Simulation summary

1. ScAu2, (001)-oriented film, thickness ~13 Å, Cu replacing the outermost Au atoms: DFT (PBE) E_vac − E_F 4.50 eV
2. Hf3S4Se2, Br substituting for S (site 1 of 2) in a sheet, 8.33% Br: DFT (PBEsol) (remark: doubtful) E_vac − E_F 5.04 eV
3. LaFeSi(100) (#129), thickness t = 6.1 Å: DFT (PBEsol) (remark: doubtful) E_vac − E_F 2.84 eV [measured: LaFeSi (P4/nmm): work function = 3.2 eV (powder)]
4. WMoGeSi3(010) (#38), thickness t = 6.8 Å: DFT (PBEsol) E_vac − E_F 4.37 eV
5. PdNiIn3(11-20) (#156), thickness t = 4.4 Å: revPBE E_vac − E_F 3.99 eV
6. Re2CrMoO12, ultrathin sheet: RPBE (remark: doubtful) E_vac − E_F 6.63 eV
7. TiNbGe4(010) (#38), thickness t = 3.7 Å: r2SCAN meta-GGA E_vac − E_F 4.65 eV
8. MgGaN(100) (#129), thickness t = 4.8 Å: PBEsol+D3(BJ) (remark: doubtful) E_vac − E_F 4.17 eV
9. SrPd2BiP(110) (#107), thickness t = 6.6 Å: optB88-vdW E_vac − E_F 3.69 eV
10. ZrTi2N3(001) (#71), thickness t = 18.6 Å: DFT (PBE) E_vac − E_F 3.35 eV
11. Ru2Pt(001) (#71), thickness t = 8.2 Å: DFT (PBE) E_vac − E_F 4.26 eV
12. GeSb2Se4(11-20) (#166), thickness t = 9.6 Å: DFT (PBEsol) (remark: doubtful: the cell's symmetry or starting geometry may have kept it from a lower structure) E_vac − E_F 4.89 eV
13. NaAlGe (P4/nmm), (100) surface, 10.5 Å film: DFT (PBE) E_vac − E_F 3.50 eV
14. TaW (Cmmm), (100) surface, 9.6 Å film: DFT (PBEsol) E_vac − E_F 4.11 eV
15. LaNiSi2 (Cmcm), (001) surface, 8.2 Å film: r2SCAN+rVV10 E_vac − E_F 3.91 eV
16. Si2CGe(100) (#115), thickness t = 15.6 Å: DFT (PBEsol) (remark: doubtful) E_vac − E_F 4.42 eV
17. B11 TiCu(110), thickness t = 6.6 Å: DFT (PBE) E_vac − E_F 4.25 eV
18. HfPtSi (Pnma), (010) surface, 3.9 Å film: DFT (PBEsol) E_vac − E_F 4.49 eV
19. CoPdSi2(100) (#4), thickness t = 4.6 Å: DFT (PBE) E_vac − E_F 4.73 eV
20. BaMgGe, (100)-oriented film, thickness ~12 Å, In replacing the outermost Mg atoms: r2SCAN meta-GGA E_vac − E_F 3.23 eV
21. PdCdO3(010) (#9), thickness t = 14.2 Å: DFT (PBE) E_vac − E_F 6.13 eV
22. ScBC(11-20) (#194), thickness t = 5.8 Å: DFT (PBEsol) E_vac − E_F 3.53 eV
23. Hf2CN(010) (#59), thickness t = 4.6 Å: DFT (PBEsol) E_vac − E_F 2.64 eV
24. MnCo2(0001) (#164), thickness t = 11.8 Å: DFT-LDA (remark: doubtful) E_vac − E_F 5.22 eV